Calculated properties

Task: estimate the BLYP result for Ca<sub>2</sub>BiTaO<sub>6</sub> [P4/mmm, no. 123].
Answer: volume 15.8 Å³ per atom

Task: estimate the PW91 result for ordered Sn<sub>0.25</sub>Ge<sub>0.25</sub>Si<sub>0.5</sub>O<sub>2</sub> [P1, no. 1] (-2.4% biaxial strain in the (001) plane).
Answer: volume 14.4 Å³ per atom

Task: estimate the PBE result for NiAs-type molybdenum mononitride [P6<sub>3</sub>/mmc, no. 194].
Answer: volume 10.0 Å³ per atom
Measurements on MoN (P63mc) find a volume of 10.01 Å³/atom (diffraction).

Q: What does PBE give for La4Y2O9 [C2/m] (+2% biaxial strain in the (001) plane)?
A: The volume is 15.9 Å³ per atom.

Q: What does PBE give for BeAu<sub>2</sub> [I4/mmm, no. 139]?
A: The volume is 14.6 Å³ per atom.

Q: What does PET-OMAD-S+D3(BJ) (machine-learned potential) give for SiO2 [P3121] (at 5 GPa)?
A: The volume is 11.1 Å³ per atom.
In the lab, SiO2 (P3221) at ambient pressure shows a volume of 12.56 Å³/atom (diffraction).

Task: estimate the SevenNet-l3i5 (machine-learned potential) result for chromium nitride [I4/mmm, no. 139] (+1% biaxial strain in the (001) plane).
Answer: volume 9.0 Å³ per atom
Experimentally, unstrained CrN (Fm-3m) has a volume of 8.92 Å³/atom (diffraction).

Task: estimate the PBEsol result for NbP [Fm-3m].
Answer: volume 15.8 Å³ per atom

Task: estimate the SevenNet-l3i5 (machine-learned potential) result for c-zirconium dioxide.
Answer: volume 11.4 Å³ per atom
Measurements on it find a volume of 10.99 Å³/atom (diffraction).

Q: What does PBEsol give for ordered In<sub>0.5</sub>GaAl<sub>0.5</sub>Se<sub>3</sub> [R3, no. 146] (+0.8% biaxial strain in the (0001) plane)?
A: The volume is 22.3 Å³ per atom.

Q: What does SevenNet-l3i5 (machine-learned potential) give for InAlO<sub>3</sub> [R-3c, no. 167]?
A: The volume is 10.3 Å³ per atom.

Q: What does PBEsol give for Li<sub>2</sub>SbNbO<sub>6</sub> [R-3, no. 148] (-2% uniaxial strain along [11-20])?
A: The volume is 10.4 Å³ per atom.